tin monoxide, ultrathin sheet; PBE+D3; ionization energy 5.5 eV
Ti4Si3Ge (Fmmm), neutral Si vacancy (next to 4 Si and 8 Ti), 32-atom cell, from the pure elements; LAK (remark: doubtful: it includes the strain energy of another functional's geometry); defect formation energy 2.0 eV
Ga₃PAsSb (Cm, no. 8), (0 1 0)-oriented surface, 6.2 Å thick; GGA-PBEsol; calculated smallest direct gap 0.663 eV
NbWO₄ (Cmmm, no. 65), (1 0 0)-oriented surface, 3.5 Å thick; r2SCAN meta-GGA; work function 6.0 eV
NiCu₅ (C2/m, no. 12), (0 1 0)-oriented surface, 7.2 Å thick; MACE-MPA-0 (machine-learned potential); surface energy 1.6 J/m2
Zn4CdS4Se (Cm); Stillinger-Weber (force field); bulk modulus 75 GPa
GaAlAs2 (P3m1); GGA-PBEsol; lattice constant a 4.000 Å; lattice constant c 6.586 Å; density 4.486 g/cm³; mean distance to the nearest neighbour 2.453 Å; mean distance from Ga to its 4 nearest neighbours 2.457 Å
antimony oxysulfide (C2/m, no. 12); r2SCAN+D3(BJ); volume 22 Å³/atom; vs experiment: Sb2OS2 (P-1): volume 21.36 Å³/atom (diffraction)
manganese diselenide (Pa3̄, no. 205); DFT-LDA (remark: not the ground state); net moment 0.3 μB/atom; vs experiment: MnSe2 (P-3m1): saturation moment per atom 1.3 μB (monolayer, film, approximate, MBE-grown on GaSe-seeded GaAs)
NbWS₄ (R3m, no. 160), Sb_Nb center, 1-in-4 replacement; PBE+D3(BJ); substitution energy 4.8 eV
dolomite CaMgC₂O₆; mBJ; calculated widest gap near the Fermi level 7.490 eV; calculated gap between filled and empty levels 7.490 eV
PtNiGeSi (P21); AM05 (remark: doubtful: it includes the strain energy of another functional's geometry); energy of formation -0.3 eV/atom
ordered Ta₀.₄Nb₀.₆N (C2, no. 5), (1 0 0)-oriented surface, 5.2 Å thick; PET-OMat-S (machine-learned potential); surface energy 2.8 J/m2
thortveitite (scandium disilicate) (C2/m, no. 12), (1 1 0)-oriented surface, 10.1 Å thick; rigid-ion Morse (force field); surface energy 1.2 J/m2
Ta₂WSi₆ (C222, no. 21), (0 0 1)-oriented surface, 13.0 Å thick; GGA-PBEsol; work function 4.1 eV
NiRuSi₄ (P4/mmm, no. 123); r2SCAN meta-GGA; volume 14 Å³/atom
Ga₃Ge₂ (R3̄m, no. 166), neutral V_Ga center (next to 6 Ga and 6 Ge), 35-atom simulation cell; GGA-PBE; density of states within about 0.4 eV of the Fermi level 0.429 states/eV per atom
Ag₂CuSn (Pmm2, no. 25), Ga_Sn center (site 1 of 2), 25% Ga doping; DFT-LDA; density of states within about 0.4 eV of the Fermi level 0.272 states/eV per atom
ordered In₀.₅Al₀.₅Sb (P3m1, no. 156), (112̄0)-oriented surface, 6.7 Å thick; HSE06@PBE; calculated band gap 1.1 eV
Bh CoPt (P-6m2); MACE-MPA-0 (machine-learned potential) (remark: without LO-TO splitting); top optical phonon 227 cm-1
Hg₂Zn₃S₄Se (R3m, no. 160), (112̄0)-oriented surface, 4.0 Å thick; HSE06 hybrid DFT; ionization energy 6.4 eV
GaAlO₃ (R3m, no. 160), ultrathin sheet, thickness 1 layer; PBE+D3(BJ); cleavage energy 0.7 J/m2
β-silicon nitride (P6₃/m, no. 176), Al_Si center, 5.56% Al doping; GGA-PBEsol; lattice constant a 7.658 Å; lattice constant c 2.919 Å; mean distance from the doped site to its 4 nearest neighbours 1.836 Å; change in volume per atom 1.066 %
CuAl (R-3m), (11-20) surface, 8.2 Å film; DFT-LDA (remark: doubtful); density of states within about 0.2 eV of the Fermi level 0.480 states/eV per atom